{"compound": "Ba4CuAuSb2", "space_group": "No. 123", "system": "at the lattice parameters of Ba4CuAuAs2", "method": "BEEF-vdW", "hole mass (harmonic mean over directions) [m_e]": 0.147}
{"compound": "BiNbO4 (bismuth niobate)", "space_group": "No. 36", "system": "+2% [100] uniaxial strain, lateral dimensions fixed", "method": "HSE06", "theoretical band gap [eV]": 3.7, "measured": "BiNbO4 (Pnna): optical gap 3.08 eV (at an unstated temperature, by diffuse reflectance, on a polycrystal)"}
{"compound": "Fe3Cu", "space_group": "No. 194", "method": "BEEF-vdW", "remark": "doubtful: it includes the strain energy of another functional's geometry", "energy of formation [eV per atom]": 0.2}
{"compound": "Ge4SeTe3", "space_group": "No. 6", "system": "+1.6% [100] uniaxial strain, lateral dimensions fixed", "method": "LDA", "energy relative to the unstrained cell [meV/atom]": 1.173, "uniaxial stress, positive in tension [GPa]": 1.180, "hole mass (harmonic mean over directions) [m_e]": 0.198}
{"compound": "TaWCo3Cu", "space_group": "No. 160", "method": "HSE06", "volume [Å³ per atom]": 13}
{"compound": "SrMnBi2", "space_group": "No. 119", "system": "pressurized to 1.5 GPa", "method": "HISS", "net moment [μB per atom]": 0.0}
{"compound": "Sr3Sc2O6", "space_group": "No. 139", "method": "r²SCAN+rVV10", "mean electron mass [electron masses]": 1.30}
{"compound": "NiCuAl2", "space_group": "No. 44", "method": "PBEsol", "volume [Å³ per atom]": 13}
{"compound": "Pt (platinum)", "space_group": "No. 166", "system": "biaxially strained by -2% in the (0001) plane", "method": "MS2", "theoretical band gap [eV]": 0.0, "measured": "unstrained Pt (Fm-3m): band gap 0 eV (a metal, no gap)"}
{"compound": "Au3Cd2AsO6", "space_group": "No. 12", "method": "LDA", "density of states within about 0.4 eV of the Fermi level [states/eV per atom]": 0.184}
{"compound": "Mo4RhPt", "space_group": "No. 216", "method": "HSE06", "theoretical band gap [eV]": 0.0}
{"compound": "In3GaSe3S", "space_group": "No. 160", "system": "applied [11-20]–[0001] shear of +3.6%", "method": "vdW-DF2", "mean electron mass [electron masses]": 0.08}